| Crystal | Space group | Functional | Result | expt. |
|---|---|---|---|---|
| RbTlSeO3 | P-3m1 | r2SCAN | calculated electronic band gap 3.22 eV | - |
| TaNi2Be | #225 | PBE | magnetization M 0.00 Bohr magnetons per atom | - |
| Y2Hg | #62 | r2SCAN | magnetization M 0.00 Bohr magnetons per atom | - |
| Rb3AgTe2 | Ibam | PBE | calculated electronic band gap 1.66 eV | - |
| Sb2O3 | #15 | HSE06 | calculated electronic band gap 3.25 eV | Sb2O3 (senarmontite, Fd-3m): band gap 4.2 eV |
| UTa4C5 | #12 | r2SCAN | magnetization M 0.00 Bohr magnetons per atom | - |
| ThSnPo | #129 | r²SCAN+rVV10 | bulk elastic modulus 72 GPa | - |
| Rb2NaTlF6 | #225 | PBE0 | calculated smallest direct gap 6.48 eV; volumetric mass density 4.87 g cm⁻³; energy above the convex hull of competing phases -25 meV/atom | - |
| Ba4GeSiO4 | #31 | r2SCAN | volume per atom 22.8 Å3/atom | - |
| CsRbF2 | Fd-3m | PBE | volumetric mass density 4.08 g cm⁻³; energy above the convex hull of competing phases 6 meV/atom; E_coh 3.59 eV atom⁻¹ | - |
| RhTaO4 | I41md | r2SCAN | magnetization M 0.00 Bohr magnetons per atom | - |
| NaGaH4 | I-42m | r2SCAN | volume per atom 12.7 Å3/atom | NaGaH4 (Cmcm): volume 13.32 Å³/atom (diffraction) |